STeZn2 [P-4m2, #115], +2.4% biaxial strain in the (001) plane
functional: GGA-PBEsol
calculated smallest direct gap: 0.924 eV

AlCo2Ta [P4/mmm, #123], on the lattice of TaRu2Al
functional: GGA-PBEsol
calculated band gap: 0.00 eV

Hf2TiB6 [R-3m]
functional: PET-OMAD-S (machine-learned potential)
bulk modulus: 232 GPa

hcp Y
functional: GGA-PBEsol
density: 4.721 g/cm³
mean distance to the nearest neighbour: 3.482 Å
lattice constant a: 3.594 Å
lattice constant c: 5.593 Å
mean distance from the Y site to its 12 nearest neighbours: 3.538 Å
experiment: density = 4.48 g/cm³, a = 3.65 Å (hexagonal)

AuGaPdSn [P3m1, #156]
functional: SevenNet-l3i5 (machine-learned potential)
lowest optical phonon at the zone centre (negative if imaginary): 59.45 cm⁻¹

GeTaW [P3m1, #156]
functional: PET-MAD-S 1.6 (machine-learned potential)
shear modulus (Hill average): 71.77 GPa
Young's modulus (Hill average): 189.9 GPa
elastic constant C11: 244.1 GPa
elastic constant C12: 105.4 GPa
elastic constant C13: 144.7 GPa
elastic constant C33: 392.4 GPa

antiperovskite ClNa3O, +0.5% biaxial strain in the (001) plane
functional: GGA-PBEsol
lowest optical phonon at the zone centre (negative if imaginary): 69.10 cm⁻¹

NaCl-type CsI
functional: GW (G0W0 from PBEsol)
calculated band gap: 6.12 eV
experiment: CsI (Pm-3m): band gap = 6.2 eV